compound & symmetry & method & Hill-averaged shear modulus G$_{H}$ [GPa] & isotropic Young's modulus in the Voigt–Reuss–Hill (VRH) scheme [GPa] & elastic stiffness constant C$_{11}$ [GPa] & elastic stiffness constant C$_{12}$ [GPa] & elastic stiffness constant C$_{13}$ [GPa] & elastic stiffness constant C$_{33}$ [GPa] & measured \\
\hline
alpha-Ti & P6$_{3}$/mmc & CHGNet 0.3.0 (machine-learned potential) & 9.15 & 26.47 & 99.65 & 80.28 & 73.46 & 87.84 & shear modulus = 43 GPa (α hcp), Young's modulus = 110 GPa (annealed), C11 = 162 GPa (hcp, single crystal), C12 = 92 GPa (hcp), C13 = 66 GPa (experimental value quoted from Landolt-Börnstein), C33 = 180.7 GPa (single crystal) \\